{"formula": "SnGeO2", "sg": "P4mm", "xc": "PBE", "conduction-band effective mass [mₑ]": 0.28}
{"formula": "InGa2B3Sb6", "sg": "#156", "xc": "r²SCAN+rVV10", "mean density of states in a window of roughly ±0.4 eV centred on E_F [states/eV per atom]": 0.401}
{"formula": "ordered In0.75Ga0.25Sb0.25As0.75", "sg": "#6", "case": "(001) in-plane biaxial strain of -0.75%", "xc": "PBE", "strain-induced change in total energy [meV atom⁻¹]": 1.006, "mean in-plane stress (negative in compression) [GPa]": -0.701}
{"formula": "ordered W0.5Mo0.5O3", "sg": "#51", "case": "shear strain of +1.2% between the [100] and [001] directions", "xc": "PBE", "strain-induced change in total energy [meV atom⁻¹]": 0.314, "τ_shear [GPa]": 0.572}
{"formula": "GeIn2STe3", "case": "2D form", "xc": "LDA", "WF [eV]": 5.18}
{"formula": "cubic LuH2", "case": "(111) in-plane biaxial strain of +0.5%", "xc": "r²SCAN", "mean atomic volume [Å^3/atom]": 10.5, "experiment": "unstrained LuH2 (Fm-3m): volume = 10.62 Å³/atom (diffraction)"}
{"formula": "t-HfO2", "case": "(001) in-plane biaxial strain of -1.2%", "xc": "PBEsol", "remark": "doubtful", "strain-induced change in total energy [meV atom⁻¹]": 6.349}
{"formula": "Sn2GaNbO6", "sg": "P4/mmm", "xc": "PBE", "mean atomic volume [Å^3/atom]": 12.8}
{"formula": "CuTe2I", "sg": "#14", "case": "shear strain of +2.25% between the [001] and [010] directions", "xc": "r²SCAN+D3(BJ)", "remark": "doubtful", "conduction-band effective mass [mₑ]": 0.74}
{"formula": "H2Mg2SiO5", "sg": "#44", "case": "(001) in-plane biaxial strain of +2%", "xc": "r²SCAN", "conduction-band effective mass [mₑ]": 0.47}
{"formula": "ZrZn4N2As2", "sg": "#123", "xc": "r²SCAN+SOC", "mean atomic volume [Å^3/atom]": 15.4}
{"formula": "YNaF4", "sg": "#166", "xc": "PBEsol", "frequency of the lowest Γ-point optical mode (negative values denote imaginary frequencies) [1/cm]": 102.3, "average ε_∞": 2.226, "long-wavelength index of refraction (isotropic average)": 1.492, "double refraction (n_e − n_o)": 0.007}
{"formula": "SnZnBr6", "case": "2D form", "xc": "LDA", "IP [eV]": 7.09}
{"formula": "RbBr2Cl", "sg": "#123", "xc": "PBEsol", "mean atomic volume [Å^3/atom]": 41.7}
{"formula": "AuIn4", "sg": "Ccce", "xc": "PBE", "longest Au–neighbour distance in the first coordination sphere [angstrom]": 2.904}
{"formula": "Heusler GaMnCo2", "case": "at 12 GPa", "xc": "PBEsol", "mean density of states in a window of roughly ±0.2 eV centred on E_F [states/eV per atom]": 0.493, "Fermi velocity averaged over the Fermi surface [10⁵ m/s]": 2.078, "spin polarization near the Fermi level [%]": 82.49, "maximum local spin moment [μ_B]": 2.580, "direction-averaged Drude plasma frequency [eV]": 2.190, "ρ_0λ averaged over transport directions [10⁻¹⁶ Ω m²]": 26.24, "experiment": "GaMnCo2 (L21, Fm-3m) at ambient pressure: ordered moment = 3 μB (for Mn)"}
{"formula": "Mo2SSe3", "case": "sheet, +2% uniaxial strain in its plane, at right angles to a shortest lattice vector, other dimensions held", "xc": "PBE+rVV10L", "remark": "doubtful", "EA [eV]": 3.92}
{"formula": "SnBi2ZnO6", "sg": "#146", "xc": "PBEsol", "single-crystal elastic constant C13 [GPa]": 53.30, "single-crystal elastic constant C33 [GPa]": 127.5, "single-crystal elastic constant C44 [GPa]": 31.47, "ν_H": 0.362, "longitudinal sound velocity v_l (polycrystalline) [km s⁻¹]": 4.093, "polycrystalline transverse sound velocity [km s⁻¹]": 1.906}
{"formula": "rutile SnO2", "sg": "#136", "case": "(001) in-plane biaxial strain of -1.6%", "xc": "MACE-MPA-0 (machine-learned potential)", "mean atomic volume [Å^3/atom]": 12.3, "experiment": "unstrained SnO2 (P42/mnm): volume = 11.91 Å³/atom (diffraction)"}
{"formula": "ordered Ga0.8Al0.2N", "sg": "#119", "xc": "GFN1-xTB (tight binding)", "mean atomic volume [Å^3/atom]": 12.8}
{"formula": "ordered Sc0.5In0.5N", "sg": "#166", "case": "under biaxial strain of +1.5% in the (0001) plane, other dimensions fixed", "xc": "AM05", "frequency of the lowest Γ-point optical mode (negative values denote imaginary frequencies) [1/cm]": 128.5}
{"formula": "ordered Cd0.5Zn0.5S0.5Se0.5", "sg": "#26", "xc": "MACE-MPA-0 (machine-learned potential)", "mean atomic volume [Å^3/atom]": 24.9}
{"formula": "MgPbS2", "sg": "#160", "case": "same cell size and shape as PbCdS2", "xc": "PBE", "mean nearest-neighbour distance [angstrom]": 2.648, "mean distance between the magnesium site and the 4 closest atoms [angstrom]": 2.549}
{"formula": "ordered Sn0.5Si0.5O2", "sg": "#3", "case": "same cell size and shape as TiSiO4", "xc": "r²SCAN0", "computed VBM–CBM gap [eV]": 5.70}
{"formula": "ordered Ca0.5Ba0.5ZrO3", "sg": "#99", "xc": "SevenNet-l3i5 (machine-learned potential)", "frequency of the lowest Γ-point optical mode (negative values denote imaginary frequencies) [1/cm]": -66.18}
{"formula": "TiTaPb2O6", "sg": "#225", "xc": "revTPSS", "remark": "doubtful: it includes the strain energy of another functional's geometry", "formation energy per atom [eV/atom]": -2.24}
{"formula": "BP", "sg": "#194", "xc": "LDA", "mean density of states in a window of roughly ±0.2 eV centred on E_F [states/eV per atom]": 0.264, "Fermi velocity averaged over the Fermi surface [10⁵ m/s]": 10.37}
{"formula": "CaLiAgS2", "sg": "#119", "xc": "HSE06@PBE", "computed VBM–CBM gap [eV]": 1.62}
{"formula": "NbTiSi2", "sg": "Cmmm", "case": "on the lattice of HfTiSi2", "xc": "LDA", "computed VBM–CBM gap [eV]": 0.00}
{"formula": "NbTiO4", "sg": "#119", "xc": "PBEsol", "lattice constant a [angstrom]": 3.903, "unit-cell edge length c [angstrom]": 9.555, "density [g/cm^3]": 4.672, "mean nearest-neighbour distance [angstrom]": 1.988}
{"formula": "AsSbSeTe2", "case": "2D form, in-plane strain: +6%, biaxial", "xc": "PBEsol", "strain-induced change in total energy [meV atom⁻¹]": 53.44, "mean in-plane 2D stress (positive = tensile) [N/m]": 4.466}
{"formula": "ordered Ga0.5Al0.5As0.75Sb0.25", "sg": "#6", "xc": "MACE-MPA-0 (machine-learned potential)", "mean atomic volume [Å^3/atom]": 24.8}